Computed values

According to r²SCAN, Ti8Co16Ga3Ge4C2 (space group R-3m) has a cell volume per atom of 11.8 A^3/atom. At the GGA-PBEsol level, LiGaMo₂O₈ (space group P1̄) shows a density of 4.24 g/cm³. Experiment gives LiGaMo2O8 (phase not stated) a density of 4.13 g/cm³ (single crystal). At the HSE level, SrCuCoF7 (space group C2/c) shows an enthalpy of formation of -2.67 eV per atom. According to r²SCAN, Cs2NaEuF6 (space group Fm-3m) has a largest local moment of 5.87 μ_B, a net magnetization of 0.37 T and a ferromagnetic stabilization energy relative to the lowest competing magnetic order of 0.0 meV per magnetic atom. According to PBE, unrelaxed, LiCoMnF₆ (space group P4₂nm) has an average altermagnetic spin splitting (PBE) of 0.062 eV, a largest altermagnetic splitting between spin-up and spin-down bands in PBE of 0.37 eV and a maximum site-resolved magnetic moment calculated with PBE of 3.25 μ_B. According to HSE, NaNi₂CoO₆ (space group C2/m) has a theoretical bandgap of 2.32 eV. According to r2SCAN+D4, AgAlAsCl₇ (space group P6₃mc) has a cell volume per atom of 28.2 A^3/atom. According to r2SCAN+U, GaMoF₆ (space group R3̄) (remark: the magnetic order is undecided) has a largest local moment of 1.78 μ_B, a net magnetization of 0.34 T and a ferromagnetic stabilization energy relative to the lowest competing magnetic order of 0.0 meV per magnetic atom. At the HSE level, YI3 (space group R-3) shows a theoretical smallest valence-to-conduction band separation at the same k-point of 3.99 eV. At the r²SCAN level, RbPbF₃ (space group Pnma) shows a cell volume per atom of 20.8 A^3/atom. According to r2SCAN+U fit to orders, KAgNi2F6 (space group Pmc21) has a width of the magnon spectrum from mapping the energies of magnetic orders onto a spin model of 65 meV, a Curie-Weiss temperature from energy mapping of -262 K, a magnon speed from a fit to the energies of magnetic configurations of 22.8 km s⁻¹ and a T_N^MF (total-energy mapping) of 252 K. According to r²SCAN, LaThO₂N (space group P3m1) has an enthalpy of formation of -3.10 eV per atom. According to r2SCAN+rVV10, MnInO₃ (space group Pnma) has a cell volume per atom of 10.7 A^3/atom. At the r²SCAN level, SrRh₄SnAs₂ (space group P4/mmm) (spin polarization neglected) shows an enthalpy of formation of -0.70 eV per atom. According to HSEsol, Si₂As₂Se₇ (space group Imm2) has a cell volume per atom of 32.7 A^3/atom. According to GGA-PBE, MgS (space group P4₂/mnm) has a net magnetization of 0.00 Bohr magnetons per atom. According to r²SCAN, Ag₅Re₃O₁₂ (space group P1) (spin polarization neglected) has a cell volume per atom of 18.8 A^3/atom. At the r²SCAN level, KIO₃ (space group R3) shows an enthalpy of formation of -0.99 eV per atom. Experiment gives KIO3 (monoclinic) a formation enthalpy of -121.5 kcal/mol (298 K). According to r²SCAN, Cs₂AgScF₆ (space group P4/mmm) has a net magnetization of 0.00 Bohr magnetons per atom. According to r2SCAN+rVV10, CsTl2NbSe4 (space group I-42m) has a cell volume per atom of 33.2 A^3/atom. According to r²SCAN, ZrCoAl2 (space group Cmcm) has a net magnetization of 0.00 Bohr magnetons per atom. According to HSE, CaMg₂Sb₂ (space group P3̄m1) has a theoretical bandgap of 1.31 eV. According to r2SCAN+rVV10, KCaF3 (space group R3c) has a net magnetization of 0.00 Bohr magnetons per atom. According to r2SCAN+rVV10, orthorhombic Sb₂Se₃ has a cell volume per atom of 27.8 A^3/atom. When it is measured, the volume is 26.92 Å³/atom (diffraction). At the r2SCAN+rVV10 level, Rb2CuMnBr6 (space group Pbam) shows a largest local moment of 4.32 μ_B, a net magnetization of 0.17 T, a Fermi-level spin polarization magnitude of 63 % and a ferromagnetic stabilization energy relative to the lowest competing magnetic order of 5.3 meV per magnetic atom. At the r2SCAN+rVV10 level, CsMn₂PSe (space group I4mm) shows an enthalpy of formation of -0.95 eV per atom. At the GGA-PBE level, pseudobrookite Fe₂TiO₅ shows a largest local moment of 3.48 μ_B, a net magnetization of 0.00 T and a ferromagnetic stabilization energy relative to the lowest competing magnetic order of -311 meV per magnetic atom. According to r2SCAN+D3, BiHgS2Cl (space group Pnma) has an enthalpy of formation of -0.57 eV per atom. At the HSE level, trigonal Mg₃Sb₂ shows a theoretical bandgap of 0.62 eV. As measured, it has a band gap of 0.82 eV (0 K). At the HSE level, Na₂Ga₂As₂O (space group P6̄m2) shows a theoretical smallest valence-to-conduction band separation at the same k-point of 1.60 eV. According to HSE, LaAl(BO₃)₂ (space group R32) has a cell volume per atom of 10.6 A^3/atom. At the r²SCAN level, ordered Lu₂W₁.₅Mo₁.₅O₁₂ (space group C2) shows an ε_elec from r2SCAN of 4.15.